First-principles data

Crystal; Symmetry; Case; Method; Remark; Result; experiment
orthorhombic BiSnCuPd; Pmm2; -; DFT (PBEsol); -; density of states within about 0.2 eV of the Fermi energy 0.473 states/eV per atom; -
cubic Mn₄N; Pm3̄m; -; revTPSS; doubtful; "density of states within about 0.2 eV of the Fermi energy 0.877 states/eV per atom; spin polarization near the Fermi level 59.31 %; largest single-site spin moment (m_max) 3.405 μB"; ordered moment 3.53 μB (antiperovskite, powder, for Mn, 300 K, corner site Mn(I), neutron diffraction)
orthorhombic W₆Nb; Fmmm; under uniaxial strain of -1% in the [100] direction; DFT (PBEsol); doubtful: the k-mesh, or the interpolation on it, may be too coarse; density of states within about 0.2 eV of the Fermi energy 0.402 states/eV per atom; -
monoclinic CuCoFe₂; P2/m; (001)-plane biaxial strain: +1.2%; LAK; -; "density of states within about 0.2 eV of the Fermi energy 0.638 states/eV per atom; Fermi velocity averaged over the Fermi surface 3.854 10⁵ m/s; spin polarization near the Fermi level -63.22 %; largest single-site spin moment (m_max) 2.981 μB"; -
trigonal Rh₃Si₂; P3̄m1; -; r2SCAN meta-GGA; -; density of states within about 0.2 eV of the Fermi energy 0.229 states/eV per atom; -
hexagonal VTa₂N₃; P6̄; -; DFT (PBE); doubtful; density of states within about 0.2 eV of the Fermi energy 0.183 states/eV per atom; -
L10 NiPt; P4/mmm; -; DFT (PBE); -; "density of states within about 0.2 eV of the Fermi energy 1.414 states/eV per atom; Fermi velocity averaged over the Fermi surface 3.379 10⁵ m/s; spin polarization near the Fermi level -60.21 %; largest single-site spin moment (m_max) 0.764 μB"; Ni0.5Pt0.5 (alloy, Fm-3m): ordered moment 0.28 μB (for Ni, magnetic diffuse neutron scattering)
AlW; P3m1; -; DFT (PBEsol); -; density of states within about 0.2 eV of the Fermi energy 0.694 states/eV per atom; -